{"compound": "Be2EuGe2", "space_group": "#129", "method": "r²SCAN", "calculated band gap [eV]": 0.00}
{"compound": "SrLu2O4 (strontium lutetium oxide)", "space_group": "#227", "method": "an optimally tuned hybrid with spin-orbit coupling", "calculated band gap [eV]": 5.92}
{"compound": "HfCoB4", "space_group": "Cmmm", "method": "r²SCAN", "calculated band gap [eV]": 0.00}
{"compound": "La3CrN5", "space_group": "I4/mcm", "method": "DD-r2SCANH with spin-orbit coupling", "calculated band gap [eV]": 1.25}
{"compound": "GeF2 (germanium(II) fluoride)", "space_group": "#152", "method": "HSE06", "calculated band gap [eV]": 4.62}
{"compound": "U2BN", "space_group": "#11", "method": "r²SCAN", "calculated band gap [eV]": 0.00}
{"compound": "BiSnMgLi5", "space_group": "#25", "method": "HSE06", "calculated band gap [eV]": 0.00}
{"compound": "Tl2HgF6", "space_group": "P4/nmm", "method": "HSE06", "calculated band gap [eV]": 1.86}
{"compound": "Tl2Nb4C3", "space_group": "#164", "method": "r²SCAN", "calculated band gap [eV]": 0.00}
{"compound": "Rb2GeBr6", "space_group": "#164", "method": "HSE06", "calculated band gap [eV]": 1.75}
{"compound": "LaKP2Se6", "space_group": "#4", "method": "r2SCAN+rVV10", "calculated band gap [eV]": 2.28}
{"compound": "MnBr3 (manganese(III) bromide)", "space_group": "#12", "method": "r²SCAN", "calculated band gap [eV]": 0.78}
{"compound": "PtMn2Ge", "space_group": "#123", "method": "r²SCAN", "calculated band gap [eV]": 0.00}
{"compound": "Mn6Li5N6", "space_group": "#139", "method": "r²SCAN", "calculated band gap [eV]": 0.00}
{"compound": "Be2Rb2O3", "space_group": "#62", "method": "r2SCAN+rVV10", "calculated band gap [eV]": 3.04}
{"compound": "PbCa2Cl6", "space_group": "#166", "method": "DD-RSH-CAM with spin-orbit coupling", "calculated band gap [eV]": 5.19}
{"compound": "HBO2 (metaboric acid)", "space_group": "#19", "method": "an optimally tuned hybrid", "calculated band gap [eV]": 10.83}
{"compound": "Bi4GeTe7", "space_group": "#164", "method": "HSE06", "calculated band gap [eV]": 0.80, "experiment": "band gap = 0.21 eV (powder, temperature dependence of resistivity in the intrinsic region)"}
{"compound": "AlGaCdTe4", "space_group": "#82", "method": "r2SCAN+rVV10", "calculated band gap [eV]": 1.24}
{"compound": "orthorhombic magnesium silicon nitride", "method": "evGW0", "calculated band gap [eV]": 6.48, "experiment": "band gap = 5.6 eV (X-ray emission and absorption)"}
{"compound": "Bi2GdO4I", "space_group": "#123", "method": "r2SCAN+rVV10", "calculated band gap [eV]": 1.80}
{"compound": "K2PoO3", "space_group": "#173", "method": "HSE06", "calculated band gap [eV]": 4.77}
{"compound": "Li2TiO3 (lithium metatitanate)", "space_group": "#15", "method": "DD-r2SCANH", "calculated band gap [eV]": 4.75}
{"compound": "TiCo3La4O12", "space_group": "#2", "method": "r2SCAN+U", "calculated band gap [eV]": 1.25}
{"compound": "Al3Zn2Ni8Si3", "space_group": "#146", "method": "PBE", "calculated band gap [eV]": 0.00}
{"compound": "Ca2BaBr6", "space_group": "#60", "method": "HSE06", "calculated band gap [eV]": 5.76}
{"compound": "HgLaNaF6", "space_group": "#143", "method": "DD-r2SCANH with spin-orbit coupling", "calculated band gap [eV]": 7.68}
{"compound": "BOF", "space_group": "Amm2", "method": "r²SCAN", "calculated band gap [eV]": 7.86}
{"compound": "half-Heusler LiMgP", "space_group": "F-43m", "method": "r2SCANh", "calculated band gap [eV]": 2.35, "experiment": "optical gap = 2.43 eV (taken as a direct gap, at an unstated temperature)"}
{"compound": "AgLiTe", "space_group": "#216", "method": "HSE06", "calculated band gap [eV]": 1.65}
{"compound": "Ba2HoTaO6", "space_group": "I4/m", "method": "GW (G0W0@r2SCAN)", "remark": "4f levels left out", "calculated band gap [eV]": 5.59}
{"compound": "ZrYI6", "space_group": "#189", "method": "HSE06", "calculated band gap [eV]": 1.64}